DFT results

Compound; Symmetry; Functional; Remark; Result; measured
CoP; Pnma; r2SCAN; -; "polycrystalline shear modulus G 119 GPa; polycrystalline Young's modulus E 298 GPa; isotropic transverse contraction ratio 0.259; C13 124 GPa; C33 347 GPa; C44 110 GPa"; -
perovskite BaZrS3; Pnma; revPBE; -; volume per atom 26 Å3/atom; -
Li2Mo2O5(SeO3)2; Pmn2_1; PBE; -; E_form -1.6 eV/atom; -
dolomite CaMg(CO3)2; R-3; PET-OMat (a learned potential that was trained on PBE), at its own relaxed structure and not DFT's; -; E_form -2.2 eV/atom; formation enthalpy -2324.5 kJ/mol (dolomite, 298 K, calorimetry)
CsCl-type TiOs; -; vdW-DF2; -; volume per atom 16 Å3/atom; volume 14.61 Å³/atom (diffraction)
Cs2CuNbSe4; Fddd; revPBE+D3; -; volume per atom 33 Å3/atom; volume 33.39 Å³/atom (293 K, diffraction)
alpha-MoO3; Pnma; HSE06; it relaxed far from the starting structure; E_form -1.9 eV/atom; formation enthalpy -755.3 kJ/mol, or -1.957 eV/atom (298 K)
CuNb3O8; P2_1/c; LAK; -; "unit cell dimension a 7.639 Å; unit cell dimension b 5.079 Å; lattice parameter c 15.521 Å; crystallographic angle β 106.95 degrees"; a = 7.536 Å (powder X-ray diffraction, on the paper's own axes)
Na3Li(SO4)2·6H2O; R3c; vdW-DF-cx; -; "polycrystalline shear modulus G 15.6 GPa; polycrystalline Young's modulus E 39.8 GPa; isotropic transverse contraction ratio 0.277; C11 53.0 GPa; C12 19.8 GPa; C13 17.5 GPa"; -
LaPdBi; F-43m; r²SCAN+rVV10; -; "C33 142 GPa; C44 30.9 GPa; C66 30.9 GPa"; -
Ca2ZnSi2O7; P-421m; RPBE; -; static k value 14; static permittivity 11 (polycrystal, microwave measurement)
B33 ZrNi; -; r²SCAN0; -; volume per atom 16 Å3/atom; volume 16.65 Å³/atom (diffraction)
C15 LaPt2; -; PBEsol; -; volume per atom 19 Å3/atom; volume 19.63 Å³/atom (diffraction)
rhombohedral V2O3; -; r²SCAN+U; -; K_0 216 GPa; bulk modulus 167.82 GPa (α-Al2O3 type (trigonal), single crystal, 298 K, isothermal, Hill average, ultrasonic pulse)
Cs2W3O9(TeO3); P6_3; B3LYP, Reuss's bound, as under hydrostatic pressure; -; K_0 36 GPa; -
rock-salt CaSe; Fm-3m; BEEF-vdW; -; "polycrystalline shear modulus G 31.6 GPa; polycrystalline Young's modulus E 76.9 GPa; isotropic transverse contraction ratio 0.216; C11 97.5 GPa; C12 19.1 GPa; C13 19.1 GPa"; -